First-principles data

At the PBEsol level, Bi2ZnRa2 in Ibam shows a lattice constant a of 7.428 Å, a lattice constant b of 14.62 Å, a lattice constant c of 7.179 Å, a density of 7.968 g/cm³, a mean distance to the nearest neighbour of 3.093 Å and a shortest distance between two atoms of 2.850 Å. At the r2SCAN level, Sr2Au4AlSn3 in P-4m2 shows a lattice constant a of 4.583 Å and a lattice constant c of 11.41 Å. Experiment gives RhNb (P4/mmm) a = 2.842, c = 3.809 Å (diffraction). At the r2SCAN level, RhNb in P4/mmm shows a lattice constant a of 2.852 Å and a lattice constant c of 3.843 Å. According to r2SCAN, PtNiAgO4 in Imma has a lattice constant a of 5.767 Å, a lattice constant b of 6.334 Å and a lattice constant c of 8.986 Å. According to r2SCAN, AlLiFr2F6 in P-3m1 has a lattice constant a of 6.341 Å and a lattice constant c of 4.992 Å. At the r2SCAN level, ordered InAs0.5Sb0.5 in Pm shows a lattice constant a of 6.321 Å, a lattice constant b of 4.478 Å and a lattice constant c of 13.47 Å. According to r2SCAN, Ir3Rh3Ti2 in Pmmm has a lattice constant a of 3.832 Å, a lattice constant b of 3.843 Å, a lattice constant c of 7.663 Å, a density of 14.44 g/cm³, a mean distance to the nearest neighbour of 2.708 Å and a mean distance from Ti to its 12 nearest neighbours of 2.712 Å. According to r2SCAN, Zn_{Pt} in PdPtHf4 in P4/mmm (substitution level 1/4) has a lattice constant a of 3.264 Å, a lattice constant c of 10.87 Å, a mean distance from the doped site to its 8 nearest neighbours of 2.875 Å and a change in volume per atom of 0.254 %. According to HSE06, CaSe2O5 in C2/c has a lattice constant a of 8.216 Å, a lattice constant b of 11.62 Å, a lattice constant c of 6.301 Å, a density of 3.479 g/cm³, a mean distance to the nearest neighbour of 1.755 Å and a β of the conventional cell of 118.0 °. According to PBEsol, N_{O} (site 2 of 5) in X1-Gd2SiO5 (substitution level 1/20) (remark: doubtful) has a lattice constant a of 9.125 Å, a lattice constant b of 7.012 Å, a lattice constant c of 6.711 Å, a mean distance from the doped site to its 4 nearest neighbours of 2.315 Å and a change in volume per atom of 0.287 %. At the HSE06 level, a sheet of TiSnS3Se shows a lattice constant a of 3.581 Å, a lattice constant b of 12.48 Å and a height between the outermost atoms of 3.109 Å. At the r²SCAN+D3(BJ) level, Sn2TaS4Se2 in C2/m shows a lattice constant a of 13.69 Å, a lattice constant b of 3.592 Å, a lattice constant c of 8.845 Å, a density of 5.533 g/cm³, a mean distance to the nearest neighbour of 2.534 Å and a β of the conventional cell of 103.5 °. At the r2SCAN level, Pd substituting for Rh in Ir5Rh in Amm2 (1 in 6) shows a lattice constant a of 4.415 Å, a lattice constant b of 2.728 Å, a lattice constant c of 14.15 Å, a mean distance from the doped site to its 12 nearest neighbours of 2.735 Å and a change in volume per atom of 0.200 %. According to r2SCAN, Sc2Ir3Rh3B4 in P2/m has a lattice constant a of 5.360 Å, a lattice constant b of 3.046 Å and a lattice constant c of 9.342 Å. According to r2SCAN, MoTiC2 in R-3m has a lattice constant a of 3.056 Å and a lattice constant c of 15.14 Å. At the r2SCAN level, ordered CdSe0.5Te0.5 in Pmm2 shows a lattice constant a of 4.500 Å, a lattice constant b of 4.500 Å and a lattice constant c of 18.92 Å. At the r2SCAN level, In_{Al} in AlPd6Ba2As in R-3m (substitution level 1/4) shows a lattice constant a of 6.693 Å, a lattice constant c of 17.22 Å, a mean distance from the doped site to its 6 nearest neighbours of 2.633 Å and a change in volume per atom of 1.410 %. According to r2SCAN, ZnCu2SiSe3Te in Cm has a lattice constant a of 8.016 Å, a lattice constant b of 7.939 Å, a lattice constant c of 6.885 Å, a density of 5.412 g/cm³, a mean distance to the nearest neighbour of 2.386 Å and a mean distance from Si to its 4 nearest neighbours of 2.372 Å. According to r2SCAN, Mg_{Ca} in scheelite-type MoCaO4 (substitution level 1/8) has a lattice constant a of 5.197 Å, a lattice constant c of 11.28 Å, a mean distance from the doped site to its 8 nearest neighbours of 2.342 Å and a change in volume per atom of -2.029 %. At the r2SCAN level, Ni_{Au} in Au2Pd9Mn in P4/mmm (substitution level 1/8) shows a lattice constant a of 3.925 Å, a lattice constant c of 11.85 Å, a mean distance from the doped site to its 12 nearest neighbours of 2.744 Å and a change in volume per atom of -0.701 %. According to r2SCAN, Y_{Sc} in Sn2Cu5Sc in P4/mmm (substitution level 1/4) has a lattice constant a of 4.301 Å, a lattice constant c of 6.735 Å, a mean distance from the doped site to its 14 nearest neighbours of 3.010 Å and a change in volume per atom of 1.722 %. At the r2SCAN level, Cu3AlPt2TaTi in Pmm2 shows a lattice constant a of 3.865 Å, a lattice constant b of 3.902 Å, a lattice constant c of 7.569 Å, a density of 12.17 g/cm³, a mean distance to the nearest neighbour of 2.593 Å and a mean distance from Al to its 12 nearest neighbours of 2.703 Å. At the r2SCAN level, Sc4Ru3Si in P4/mmm shows a lattice constant a of 3.261 Å, a lattice constant c of 12.49 Å, a density of 6.391 g/cm³, a mean distance to the nearest neighbour of 2.744 Å and a shortest distance between two atoms of 2.700 Å. According to r2SCAN, As_{Se} in Zn3Se2Te in I-4m2 (substitution level 1/10) has a lattice constant a of 4.119 Å, a lattice constant c of 17.36 Å, a mean distance from the doped site to its 4 nearest neighbours of 2.402 Å and a change in volume per atom of -0.243 %. According to PBEsol, As substituting for Ge (site 1 of 7) in Ge7Si6C3 in R3m (4.76% As) has a lattice constant a of 3.619 Å, a lattice constant c of 73.18 Å, a mean distance from the doped site to its 4 nearest neighbours of 2.363 Å and a change in volume per atom of 0.084 %. According to HSE06, Ge_{O} (5-fold site) in AlYO3 perovskite (substitution level 1/24) has a lattice constant a of 5.482 Å, a lattice constant b of 7.360 Å, a lattice constant c of 5.303 Å and a change in volume per atom of 5.470 %. In experiments on Cs2NiP2S6 (P21/c), a = 5.957 Å (single crystal, single-crystal X-ray diffraction, on the paper's own axes). According to HSE06, Cs2NiP2S6 in P21/c has a lattice constant a of 5.997 Å, a lattice constant b of 12.98 Å and a lattice constant c of 9.532 Å. At the r2SCAN level, CoZrSi in Pnma shows a lattice constant a of 6.454 Å, a lattice constant b of 3.845 Å and a lattice constant c of 7.074 Å. According to HSE06, Cu_{Cd} in SnCdGe2O7 in Imma (substitution level 1/4) has a lattice constant a of 6.628 Å, a lattice constant b of 7.033 Å, a lattice constant c of 9.795 Å and a change in volume per atom of -1.234 %. At the r2SCAN level, Ga_{Al} in AlZn2AgTe4 in I-42m (substitution level 1/4) shows a lattice constant a of 6.232 Å, a lattice constant c of 12.19 Å, a mean distance from the doped site to its 4 nearest neighbours of 2.636 Å and a change in volume per atom of -0.026 %. At the r2SCAN level, S_{P} in W3P in C2 (substitution level 1/8) shows a lattice constant a of 11.00 Å, a lattice constant b of 9.786 Å, a lattice constant c of 4.827 Å, a mean distance from the doped site to its 8 nearest neighbours of 2.474 Å and a change in volume per atom of -0.071 %. At the PBEsol level, Gd substituting for Ta in Ba2BiTaO6 in R-3 (1 in 4) shows a lattice constant a of 6.081 Å, a lattice constant c of 14.70 Å, a mean distance from the doped site to its 6 nearest neighbours of 2.197 Å and a change in volume per atom of 1.046 %.